Calculated properties

Task: estimate the MACE-MPA-0 (machine-learned potential) result for rhombohedral MgCd3S2Se2 (R-3m).
Answer: volume 21.5 Å³/atom

Q: What does r2SCAN give for rhombohedral Ga3AlP4 (R3m)?
A: The volume is 20.3 Å³/atom.

Q: What does PBEsol give for B2 MnPd (Pm-3m) (remark: not the ground state)?
A: The volume is 14.5 Å³/atom.
Experimentally, it has a volume of 15.63 Å³/atom (diffraction).

Task: estimate the PET-OMat-S (machine-learned potential) result for tetragonal Nb2Pt3 (I4/mmm).
Answer: volume 16.3 Å³/atom

Q: What does HISS give for trigonal Sn3Ge2Si3 (P3m1) (1 GPa)?
A: The volume is 25.2 Å³/atom.

Q: What does N12 give for monoclinic Rb2KTlI4 (P2/m)?
A: The volume is 47.7 Å³/atom.

Task: estimate the SG4 result for HfZrCr4 (F-43m).
Answer: volume 14.5 Å³/atom

Task: estimate the WC result for monoclinic Tl3TeBr (C2/m) (-3% isotropic strain within the (100) plane).
Answer: volume 34.4 Å³/atom

Q: What does PBEsol give for KRb3Mg4Bi4 (I4mm)?
A: The volume is 34.6 Å³/atom.

Q: What does PET-OMat-S (machine-learned potential) give for triclinic MgZn3CdTe5 (P1)?
A: The volume is 31.8 Å³/atom.

Task: estimate the LDA result for tetragonal Fe6AlGe (P4/mmm).
Answer: volume 11.2 Å³/atom

Q: What does PET-OMat-S (machine-learned potential) give for rhombohedral HgGa4Sb4Te (R3m) (-2% strain applied along the [11-20] axis)?
A: The volume is 30.9 Å³/atom.

Task: estimate the SevenNet-l3i5+D3(BJ) (machine-learned potential) result for cubic AuNbF6 (Fm-3m).
Answer: volume 21.3 Å³/atom

Q: What does HSE12s give for cubic BaMoO3 (-0.5% strain applied along the [001] axis)?
A: The volume is 12.8 Å³/atom.

Task: estimate the HSE06 result for orthorhombic IrPdO4 (Cmmm).
Answer: volume 10.5 Å³/atom

Q: What does r2SCAN give for monoclinic PbZn5S4Te2 (Cm)?
A: The volume is 24.4 Å³/atom.